r2SCAN+U gives MnAl2O5 in C2/m a B0 of 153 GPa.

r2SCAN+rVV10 predicts that hexagonal CsNiI3 in P63/mmc has an energy difference ΔE = E(AFM) − E(FM) with both states in the same structure of -18.6 meV per magnetic atom, a change in E_AFM − EFM per 1% volume expansion of 1.59 meV per magnetic atom, a FM/AFM ratio of local magnetic moment magnitudes of 1.01, a volume change on going from antiparallel to parallel spin order of 0.78 %, a percentage loss of antiferromagnetic stabilisation energy (vs FM) under 1% tensile volumetric strain of 8.6 % and a stabilisation energy of antiparallel over parallel spin order on the same fixed structure of 19 meV per magnetic atom.

DFT-r2SCAN gives LiCuMnS2 in P21/m a highest magnetic moment on any atom of 3.97 Bohr magnetons, a saturation magnetic polarisation Js of 0.00 T and an energy by which FM order is favored over the best competing order of -207 meV per magnetic atom.

DFT-r2SCAN gives monoclinic SrB6O4N4 in C2 a density ρ of 2.85 g/cm^3 and a cohesive energy of 6.71 eV atom⁻¹.

DFT-r2SCAN gives monoclinic MnSb2Se4 in C2/m a density ρ of 5.31 g/cm^3, a ΔE vs. competing phases of -4 meV per atom and a cohesive energy of 3.11 eV atom⁻¹.

DFT-PBE predicts that rhombohedral perovskite cesium germanium iodide (compare: elements) has a volume per atom (PBE) of 45.78 A^3/atom and a formation energy ΔEf at the Perdew–Burke–Ernzerhof level of -0.852 eV atom⁻¹. In the lab, CsGeI3 (R3m) shows a volume of 42.79 Å³/atom (293 K, diffraction).

DFT-r2SCAN gives orthorhombic HfCoNi2Be2 in Cmmm a cell volume per atom of 11.1 A^3/atom.

DFT-PBEsol predicts that PdSn in Pnma has a magnetic moment per atom of 0.00 μB per atom.

r2SCAN+rVV10 gives RbBeP in Pmn21 a ΔEf of -0.43 eV atom⁻¹.

PBE0 gives CdZrF6 in Fm-3m a calculated band gap Eg of 8.96 eV.

DFT-PBE gives orthorhombic Rb2Zn3S4 in Ibam a density ρ of 3.67 g/cm^3, a ΔE vs. competing phases of -20 meV per atom and a cohesive energy of 2.87 eV atom⁻¹.

G0W0 with spin-orbit coupling gives monoclinic Rb2TeSe4 in C2/m a calculated band gap Eg of 1.95 eV.